SnMo6Se8 (R-3), neutral Se vacancy, Se-rich / r²SCAN+rVV10 / formation energy E_f: 2.2 eV
HgS2Ta (P-6m2) / DFT (PBE) / theoretical density: 7.74 g/cm3 / decomposition energy (negative if stable): -8 meV/atom / energy of cohesion: 4.41 eV per atom / density of states at the Fermi level: 0.64 per eV per atom
gadolinium oxide bromide (GdOBr) (R-3m) / r²SCAN+rVV10 / average volume per atom: 21 Å^3/atom
Na2SnO2 (C2/m) / r2SCAN meta-GGA / optical dielectric constant calculated with r2SCAN: 4.09
(0001)-oriented AlGeSr surface (P-6m2) / DFT (PBE) / surface formation energy: 0.8 J/m^2
AsRhTi (Pnma) / r2SCAN meta-GGA / net spin moment: 0.0 μ_B/atom
double perovskite Ca2NbO6Sc, point defect V_O× / r2SCAN meta-GGA / change in total cell magnetization due to one vacancy: 0.00 Bohr magnetons
cubic Pb2ScNbO6 (Fm-3m) / HSE06 hybrid DFT / calculated min. direct gap: 3.65 eV; vs experiment: Pb2ScNbO6 (alloy, Pm-3m): band gap = 3.2 eV (optical absorption edge)